Formula  Symmetry  Case  Theory  Remark  Result  experiment
L12 Pd₃Au  Pm-3m, no. 221  -  PBE  -  density of states within about 0.2 eV of the Fermi energy 1.271 states/eV per atom  -
wurtzite zinc telluride  P6₃mc, no. 186  -  MACE-MPA-0 (machine-learned potential)  -  V/N 29.9 Å³ per atom  volume = 27.59 Å³/atom (diffraction)
NaBiF2Cl2  P4mm  -  PBE  -  a 4.025 angstrom; c lattice constant 6.788 angstrom  -
Nb  Im-3m  -  LDA  -  V/N 17.2 Å³ per atom  volume = 17.98 Å³/atom (diffraction)
SnGe₂O₆  C2/c, no. 15  -  SevenNet-0 (machine-learned potential)  -  V/N 13.8 Å³ per atom  -
magnesia  -  (001) surface, 8.4 Å film  SCAN  doubtful: it includes the strain energy of another functional's geometry  surface energy σ 1.16 J/m2  surface energy = 1.2 J/m² ((001) face, extrapolated to 0 K, cleavage or contact angle)
ordered Zr₀.₂Ti₀.₈N  C2/m, no. 12  Pb_Ti (site 2 of 2), 1 in 12  r2SCAN  -  a 10.21 angstrom; unit-cell parameter b 3.102 angstrom; c lattice constant 7.641 angstrom; average distance from the dopant site to its 6 nearest neighbors 2.373 angstrom; change in average atomic volume 4.750 %  -
Ge₅Si₂C  P3m1, no. 156  (11-20) surface, 9.4 Å film  PBEsol  -  average nearest-neighbor distance 2.232 angstrom; film thickness measured between the outermost atomic centers 8.879 angstrom; separation of the closest pair of atoms 1.830 angstrom  -
h-gallium(II) telluride  -  2D sheet, 1 layer  PBE+D3(BJ)  -  valence band maximum below the vacuum level 5.33 eV  GaTe (C2/m): ionisation energy = 4.95 eV
ordered Si₀.₅Ge₀.₅O₂  P6₃, no. 173  -  r2SCAN+rVV10  -  direction-averaged hole mass m_h (harmonic mean) 2.165 m_0  -
Al3GaO6  Cm  Pb substituting for Al (site 1 of 3), 1 in 9  PBEsol  -  total spin moment m_s of the cell 0.944 μ_B; largest single-site spin moment (m_max) 0.139 μ_B  -
WGeSi  I4mm, no. 107  (100) surface, 6.6 Å film  LDA  -  density of states within about 0.2 eV of the Fermi energy 0.761 states/eV per atom  -